| formula | space group | case | theory | remark | result | experiment |
|---|---|---|---|---|---|---|
| hexagonal ScIr6Si4 | P-6m2 | - | HSEsol | - | density of states within about 0.4 eV of the Fermi energy 0.216 states/eV per atom | - |
| trigonal ThIrAl | P31m | - | GGA-PBEsol | - | density of states within about 0.4 eV of the Fermi energy 0.626 states/eV per atom | - |
| tetragonal YSc2In3N6 | P4/mmm | neutral missing In atom (v_In) (site 2 of 2), supercell of 48 atoms | r2SCAN meta-GGA | doubtful: the moment doesn't fit the electron count, so bands are partly filled on this k-mesh | cell spin magnetic moment 2.562 μ_B; largest single-site spin moment (m_max) 0.281 μ_B | - |
| trigonal HfTi4Se8Te2 | P-3m1 | neutral native Te interstitial (Te_i), supercell of 45 atoms | HSE06+D3(BJ) | - | density of states within about 0.4 eV of the Fermi energy 0.226 states/eV per atom | - |
| SrNiGe2 | R-3m | (11-20) surface, 4.0 Å film | HSE06 hybrid DFT | doubtful: it includes the strain energy of another functional's geometry | γ_surf 0.90 J/m² | - |
| monoclinic Gd2Ge2O7 (gadolinium digermanate) | C2/m | neutral missing Ge atom (v_Ge), supercell of 33 atoms | DSH | - | calculated E_gap (HOMO-LUMO) 4.904 eV; cell spin magnetic moment 46 μ_B; largest single-site spin moment (m_max) 6.972 μ_B | - |
| trigonal MgZn2P2 | P-3m1 | (11-20) slab, 5.9 Å thin film | HSE06 hybrid DFT | - | average nearest-neighbour interatomic distance 2.446 angstrom; extent of the slab's atomic coordinates along the surface normal 4.275 angstrom; shortest nearest-neighbor distance 2.388 angstrom | - |
| Ni2V2O7 | C2/c | - | AM05 | not the ground state; doubtful: it includes the strain energy of another functional's geometry | heat of formation -1.77 eV atom⁻¹ | - |
| Ag5Cu4 | P-3m1 | - | GGA-PBEsol | - | density of states within about 0.4 eV of the Fermi energy 0.287 states/eV per atom | - |
| PbSnTe2 | - | (11-20) slab, thickness ≈ 9 Å, indexed as {110} in the underlying cubic cell | HISS | - | calculated E_gap 1.05 eV | - |
| tetragonal BaTiNiAs2 | I-4m2 | - | HSE06 hybrid DFT | - | calculated Eg^dir 0.454 eV | - |
| tetragonal Mg3BN3 (magnesium boronitride) | P4/mmm | Pt on the B site (Pt_B), sublattice concentration 1/8 | r2SCAN+rVV10 | - | cell spin magnetic moment 3 μ_B; largest single-site spin moment (m_max) 0.575 μ_B | - |
| B1 zirconium(IV) carbide | - | S on the C site (S_C), sublattice concentration 1/16 | TM | - | density of states within about 0.4 eV of the Fermi energy 0.197 states/eV per atom | - |
| tetragonal PdAu4Ag4 | I4/mmm | (110) slab, 12.2 Å thin film | MS0 | doubtful: it includes the strain energy of another functional's geometry | γ_surf 1.07 J/m² | - |
| rhombohedral CuInO3 | R3m | F on the O site (F_O) (site 3 of 3), sublattice concentration 1/21 | HSE06 hybrid DFT | doubtful: it includes the strain energy of another functional's geometry | substitutional energy -1.26 eV | - |
| trigonal NbW4AlN6 | P3m1 | neutral antisite Al on the W sublattice (Al_W) (site 3 of 4), pure-element reservoirs, 48-atom supercell | MACE-MPA-0 (machine-learned potential) | - | defect formation energy -1.46 eV | - |
| tetragonal TiNb4Mo5 | P4/mmm | (110) slab, 6.8 Å thin film | HSE06 hybrid DFT | doubtful | density of states within about 0.2 eV of the Fermi energy 0.758 states/eV per atom | - |
| rhombohedral Ni3Cu | R-3m | - | WC | doubtful: it includes the strain energy of another functional's geometry | heat of formation 0.02 eV atom⁻¹ | - |
| WAlO4 | C2/m | (110) surface, 4.8 Å film | r2SCAN+rVV10 | - | IP 5.16 eV | - |
| trigonal TiCo2P2 | P-3m1 | (11-20) slab, 5.4 Å thin film | GGA-PBEsol | - | γ_surf 2.16 J/m² | - |
| trigonal Sc3Rh2PdGa3 | P31m | neutral antisite Sc on the Rh sublattice (Sc_Rh), pure-element reservoirs, 27-atom supercell | rev-vdW-DF2 | doubtful: it includes the strain energy of another functional's geometry | defect formation energy 2.41 eV | - |
| tetragonal Ca2Pt3AgGe4 | P-4m2 | - | GGA-PBEsol | - | density of states within about 0.4 eV of the Fermi energy 0.447 states/eV per atom | - |
| monoclinic MgAuBiTe3 | P2_1/m | - | HSE12s | - | calculated E_gap 0.00 eV | - |
| SrPd4Si2 | P42/mnm | (001) surface, 7.5 Å film | HSE06 hybrid DFT | doubtful: it includes the strain energy of another functional's geometry | γ_surf 1.30 J/m² | - |
| cubic ThIrBi | F-43m | (110) slab, 7.2 Å thin film | r2SCAN+SOC | - | IP 3.60 eV | - |
| monoclinic Ba2Sr4N3H3 | C2/m | - | LDA (VWN) | doubtful: it includes the strain energy of another functional's geometry | ΔE_mix vs. P-3m1 Ba2NH and P-3m1 Sr2NH 2.868 meV/atom | - |
| orthorhombic CrCoP | Pnma | (001) slab, 6.6 Å thin film | r2SCAN meta-GGA | - | total magnetic moment per atom 1.29 μ_B/atom | - |
| monoclinic Pb3S2Br2 | C2/m | (001) slab, 7.6 Å thin film | sX-LDA | - | IP 6.07 eV | - |
| BaPt4Al4 | I4/m | - | HSE06 hybrid DFT | - | density of states within about 0.2 eV of the Fermi energy 0.287 states/eV per atom | - |
| tetragonal strontium zirconium trioxide | I4/mcm | - | MACE-MPA-0 (machine-learned potential) | - | mean atomic volume 14.4 Å3/atom | SrZrO3 (Pnma): volume = 13.79 Å³/atom (diffraction) |
| Pb6SSe4Te | P1 | - | GGA-PBEsol | - | unit cell dimension a 4.333 angstrom; lattice constant b 8.673 angstrom; unit-cell edge length c 9.686 angstrom | - |
| tetragonal ZrPd2Al5 | I4/mmm | (100) slab, 6.1 Å thin film | r2SCAN+D3(BJ)-ATM | - | workfunction 4.55 eV | - |